When orthorhombic Pb$_5$Se$_3$Te$_2$ in Immm is calculated with DFT (r2SCAN), the computed largest spacing between adjacent energy levels near the Fermi level is 0.653 eV and the computed gap between the highest occupied and lowest unoccupied levels is 0.653 eV.

When a neutral vacant In site ($\mathrm{Va_{In}}$) in tetragonal cerium indium germanide Ce$_2$InGe$_2$ in P4/mbm (30-atom cell) is calculated with DFT-PBEsol, the average outward relaxation of the first-neighbor shell around the defect is -0.070 Å and the largest displacement magnitude among host-lattice atoms is 0.103 Å.

We ran hybrid DFT (HSE06) on EuF3 in Pnma and found that its magnetization M is 1.50 μB/atom.

When a (101) slab of tetragonal intermetallic Mg$_2$Pt in I4/mcm (6.3 Å film) is calculated with r²SCAN+SOC, the vacuum work function is 3.92 eV.

We ran PET-OMAD-S (machine-learned potential) on tetragonal intermetallic Ba$_2$AgAuPb$_{12}$ in I4/mmm and found that its arithmetic mean of the Voigt and Reuss shear moduli is 6.78 GPa, its aggregate Young's modulus Y (VRH) is 19.10 GPa, its Γ-point frequency of the computational cell's topmost phonon branch is 102.3 1/cm, its mixing energy relative to BaAgPb$_6$ and BaAuPb$_6$ in the P4/mmm structure is 0.116 meV/atom, its Poisson's ratio (Voigt–Reuss–Hill average) is 0.409 and its isotropic aggregate V$_P$ is 2.117 km s⁻¹.

We ran DFT (r2SCAN) on MgYPd5P2 in P4/mmm and found that its cell length a is 4.087 Å, its unit-cell parameter c is 8.515 Å, its density ρ is 8.258 g cm⁻³, its mean nearest-neighbor separation is 2.515 Å and its mean nearest-neighbour (NN) distance of phosphorus for a coordination number of 5 is 2.340 Å.

We ran DFT-PBEsol on the (11-20) surface of CdCN2 in R-3m (5.3 Å film) and found that its ionisation energy is 5.03 eV.

When a Zn substitutional on Ag ($\mathrm{Zn_{Ag}}$) (3-fold site) in monoclinic calcium ruthenium silver oxide Ca$_2$RuAg$_3$O$_6$ in C2/m (1 in 9) is calculated with DFT-PBEsol (remark: not the ground state), the ΔE$_{sub}$ is -1.49 eV.

When hexagonal intermetallic Mg$_5$Zn in P-6m2 is calculated with DFT-PBEsol, the heat of formation is 0.01 eV atom⁻¹.

When monoclinic magnesium aluminum niobium carbide MgAl$_2$Nb$_6$C$_3$ in Cm is calculated with PET-OMAD-S (machine-learned potential), the heat of formation is -0.48 eV atom⁻¹.

When a (001) slab of orthorhombic intermetallic Nb$_8$Fe in Fmmm (6.8 Å film) is calculated with DFT-PBEsol, the surface energy γ is 2.53 J/m^2.

When a neutral Hf vacancy in HfTi3P2 in I4mm (30-atom cell, from the pure elements) is calculated with MS2 (remark: doubtful: it includes the strain energy of another functional's geometry), the defect formation enthalpy ΔH$_f$ is 3.68 eV.

We ran DFT (r2SCAN) on Mn3Si2 in R-3m and found that its magnetization M is 1.52 μB/atom.

We ran EV93 on double perovskite MgLa$_2$PtO$_6$ and found that its computed smallest valence-to-conduction band gap at the same k-point is 2.409 eV.

We ran hybrid DFT (HSE06) on a (110) slab of tetragonal intermetallic Sc$_2$NiAg in P4/mmm (6.7 Å film) and found that its vacuum work function is 3.33 eV.

When a sheet of Zr3TaS8 in R-3m (1 layer) is calculated with rVV10, the average DOS within approximately ±0.2 eV of the Fermi level is 0.422 states/eV per atom.

We ran DFT (r2SCAN) on orthorhombic lead aluminum oxide PbAl$_2$O$_4$ in Ama2 and found that its volume per atom is 14.2 Å^3/atom. In experiments on it, the volume is 14.14 Å³/atom (diffraction).

We ran hybrid DFT (HSE06) on a neutral C interstitial in VIrRh2 in P4/mmm (32-atom cell) and found that its average DOS within approximately ±0.4 eV of the Fermi level is 0.445 states/eV per atom.

When a (010) slab of monoclinic intermetallic Au$_5$Zn$_2$Al$_2$ in C2/m (6.5 Å film) is calculated with hybrid DFT (HSE06) (remark: doubtful: it includes the strain energy of another functional's geometry), the surface energy γ is 0.81 J/m^2.

When a (11-20) slab of rhombohedral intermetallic BaSrPdAl in R3m (11.0 Å film) is calculated with DFT (LDA) (remark: doubtful: it includes the strain energy of another functional's geometry), the surface energy γ is 0.63 J/m^2.

When rhombohedral intermetallic Pt$_3$Ni in R-3m is calculated with DFT (r2SCAN), the cell length a is 2.735 Å, the unit-cell parameter c is 26.73 Å, the density ρ is 18.53 g cm⁻³, the mean nearest-neighbor separation is 2.625 Å and the minimum atomic pair distance r$_{min}$ is 2.588 Å.

We ran hybrid DFT (HSE06) on a P substitutional on N ($\mathrm{P_{N}}$) (site 2 of 3) in monoclinic Hf$_4$Zr$_2$CN$_5$ in C2/m (1 in 15) and found that its average DOS within approximately ±0.4 eV of the Fermi level is 0.244 states/eV per atom.

When a (100) slab of orthorhombic intermetallic Fe$_3$Ni in Immm (8.6 Å film) is calculated with DFT (r2SCAN), the magnetization M is 2.35 μB/atom.

We ran MS0 on a (110)-oriented film of intermetallic Nb$_2$WMo (about 9 Å thick) and found that its computed band-gap energy is 0.00 eV.

When a Cu substitutional on Mg ($\mathrm{Cu_{Mg}}$) in tetragonal intermetallic Mg$_2$Sc$_3$Hf in P4/mmm (1 in 8) is calculated with r²SCAN+SOC, the average DOS within approximately ±0.4 eV of the Fermi level is 0.976 states/eV per atom.

When the (100) surface of NiTe in I4/m (4.5 Å film) is calculated with DFT (r2SCAN), the vacuum work function is 4.71 eV.

We ran hybrid DFT (HSE06) on a (110) slab of tetragonal intermetallic Zr$_5$RhZn$_4$ in P4/mmm (9.4 Å film) (remark: doubtful: it includes the strain energy of another functional's geometry) and found that its surface energy γ is 1.79 J/m^2.

We ran MACE-MPA-0+D3(BJ) (machine-learned potential) on a two-dimensional structure of monoclinic InGeS$_3$ in C2/m (1 layer) and found that its cleavage energy is 0.39 J/m^2.

When a two-dimensional structure of hafnium zirconium sulfide HfZr$_2$S$_6$ is calculated with HSE12s, the ionisation energy is 7.21 eV.

We ran PET-OMat-S (machine-learned potential) on triclinic tantalum niobium phosphide TaNbP$_4$ in P1 and found that its K$_0$ is 139 GPa.

When W5Mo in P4/mmm is calculated with r²SCAN+SOC, the volume per atom is 15.9 Å^3/atom.

We ran rVV10 on an As substitutional on S ($\mathrm{As_{S}}$) (site 2 of 2) in trigonal Pt$_3$S$_2$Se$_2$Te$_2$ in P3m1 (1 in 8) and found that its ΔE$_{sub}$ is 0.09 eV.